Computed values

Q: What does DFT (r2SCAN) give for BaTi2HfO6 (P4/mmm, No. 123) (external pressure of 4 GPa)?
A: The relative volume change is -1.975 %.

Q: What does GW (G₀W₀@PBE) give for KNaH2O2 (Pm, No. 6)?
A: The calculated direct gap Eg,dir is 5.662 eV.

Q: What does DFT-PBE give for HfTiGe2 (Amm2, No. 38) (sheared by +3% between the [001] and [100] axes)?
A: The DOS near EF (about ±0.2 eV) is 0.472 states/eV per atom and the Fermi velocity averaged over the Fermi surface is 3.878 10⁵ m/s.

Task: estimate the DFT (r2SCAN) result for B1-molybdenum mononitride (Fm-3m, No. 225).
Answer: DOS near EF (about ±0.2 eV) 0.842 states/eV per atom, Fermi velocity averaged over the Fermi surface 5.962 10⁵ m/s and structural energy difference relative to the P63mc form 432.9 meV atom⁻¹

Q: What does MEAM (force field) give for L10 CoNi?
A: The structural energy difference relative to the P2/m form is 1.26 meV atom⁻¹.

Q: What does MACE-MPA-0 (machine-learned potential) give for La2LuAl3S9 (Cmmm, No. 65) (external pressure of 6 GPa)?
A: The average volume per atom is 19.0 Å3/atom.

Q: What does DFT-PBE give for V2MnCoAs2 (R3m)?
A: The arithmetic mean of the Voigt and Reuss shear moduli is 82.66 GPa, the isotropic Young's modulus in the Voigt–Reuss–Hill (VRH) scheme is 215.2 GPa, the second-order elastic constant C11 is 291.0 GPa, the second-order elastic constant C12 is 126.3 GPa and the second-order elastic constant C13 is 122.9 GPa.

Task: estimate the PW91 result for PtCo2Al6 (P4/mmm).
Answer: DOS near EF (about ±0.2 eV) 0.510 states/eV per atom

Task: estimate the r²SCAN0 result for alpha-PbO2-type titanium(IV) oxide ([001] axis strained by -1.5%, remaining dimensions unchanged).
Answer: calculated energy band gap 5.39 eV
Experimentally, TiO2 (Pbcn) has an optical gap of 3.18 eV (nanostructure, roughly, taken as an indirect gap, at an unstated temperature, by EELS and diffuse reflectance, on a nanocrystalline powder).

Q: What does optB88-vdW give for ZrReS2Te2 (P-6m2, No. 187)?
A: The average volume per atom is 23.8 Å3/atom.

Task: estimate the DFT (r2SCAN) result for B3 aluminium arsenide ([001] axis strained uniaxially by +1.5%).
Answer: average volume per atom 23.0 Å3/atom
Experiment gives unstrained AlAs (F-43m) a volume of 22.67 Å³/atom (diffraction).

Task: estimate the r²SCAN+rVV10 result for 1:2 ordered perovskite barium magnesium niobium oxide ([0001] axis strained uniaxially by -2.4%).
Answer: calculated energy band gap 3.15 eV

Task: estimate the MACE-MPA-0 (machine-learned potential) result for SrGdCuO4 (I4mm, No. 107) (remark: without LO-TO splitting).
Answer: ω_max(Γ) 620 1/cm

Q: What does DFT (r2SCAN) give for Nb5N6 (P6_3/mcm, No. 193) (-1.5% biaxial strain parallel to (0001))?
A: The average volume per atom is 10.9 Å3/atom.
Experiment gives unstrained Nb5N6 (P63/mcm) a volume of 11.02 Å³/atom (diffraction).

Task: estimate the WC result for an ultrathin sheet of copper tungsten sulfide (in-plane εxx = εyy = +2%).
Answer: E_vac − E_VBM 5.72 eV

Task: estimate the MACE-MPA-0+D3(BJ) (machine-learned potential) result for Sn2CO2 (I-4m2, No. 119) (remark: doubtful: the cell is unstable against strain in DFT).
Answer: arithmetic mean of the Voigt and Reuss shear moduli 24.23 GPa, isotropic Young's modulus in the Voigt–Reuss–Hill (VRH) scheme 66.38 GPa, second-order elastic constant C11 216.9 GPa, second-order elastic constant C12 74.65 GPa, second-order elastic constant C13 62.04 GPa and second-order elastic constant C33 70.59 GPa